crystal, space group, system, experiment, method, remark, result
tetragonal B₄CO₄, "I-4, #82", "(110) slab, 12.1 Å thick film", -, HSE, -, nearest-neighbor distance averaged over all atoms 1.463 Å; slab thickness d between the centres of the outermost atoms 11.10 Å; shortest nearest-neighbor distance 1.359 Å
monoclinic Al₃Pd₇, "C2/m, #12", "(110) slab, 3.9 Å thick film", -, r²SCAN, -, surface energy per unit area 1.71 J/m²
tetragonal Ho₂O₂Sb, "I4/mmm, #139", -, -, MACE-MPA-0 (machine-learned potential), -, Hill-averaged shear modulus GH 29.27 GPa; Young's modulus (Voigt–Reuss–Hill average) 78.77 GPa; elastic stiffness coefficient c11 150.6 GPa; elastic stiffness coefficient c12 92.07 GPa; elastic stiffness coefficient c13 48.57 GPa; elastic stiffness coefficient c33 110.4 GPa
KCeS2, R-3m, -, "ordered moment = 0.32 μB (delafossite, rhombohedral, for Ce, 0.072 K, neutron powder diffraction)", MS1, -, largest on-site spin moment 0.889 μ_B
trigonal zirconium tungstate (ZrW₂O₈), "P-3m1, #164", "sheet, layer number N = 1", -, HSE12s+SOC, -, ionisation energy 10.44 eV
SrSi2, P-3m1, -, -, GGA-PBEsol, -, electronic density of states near the Fermi level (within about 0.4 eV) 0.245 states/eV per atom; Hill-averaged shear modulus GH 37.80 GPa; Young's modulus (Voigt–Reuss–Hill average) 93.57 GPa; elastic stiffness coefficient c11 136.8 GPa; elastic stiffness coefficient c12 46.77 GPa; elastic stiffness coefficient c13 33.65 GPa
monoclinic Al₄Ge₂Mg₂Rh, "C2/m, #12", "neutral V_Ge, 36 atoms per supercell, pure elements as reference", -, PET-OMAD-S (machine-learned potential), -, formation energy E_f 1.54 eV
monoclinic Mo₈Ta₃, "C2/m, #12", "(100) slab, 11.3 Å thick film", -, r²SCAN+rVV10, -, calculated band-gap energy 0.00 eV
monoclinic LiSSb, "P2₁/m, #11", "(100) slab, 8.8 Å thick film", -, HSEsol, doubtful: it includes the strain energy of another functional's geometry, surface energy per unit area 0.28 J/m²
anatase TiO2, I41/amd, "Pd substituting for Ti, 25% Pd", "undoped TiO2 (anatase, I41/amd): band gap = 3.26 eV (powder, 300 K, UV-VIS-NIR reflection spectroscopy)", r²SCAN+rVV10+SOC, -, calculated widest gap in the density of states around EF 1.475 eV; calculated highest occupied to lowest unoccupied eigenvalue gap 1.475 eV
NbRhNi8Al2, P4/mmm, "Pt substituting for Rh, 1 in 4", -, r²SCAN, -, "lattice constant a 3.653 Å; lattice parameter c 10.48 Å; doped-site bond distance d_avg, averaged over the 12 nearest neighbours 2.622 Å; relative change in volume per atom 0.368 %"
tetragonal CuRhScSi₂, "I-4m2, #119", "(100) slab, 3.8 Å thick film", -, r²SCAN, -, electronic density of states near the Fermi level (within about 0.2 eV) 0.599 states/eV per atom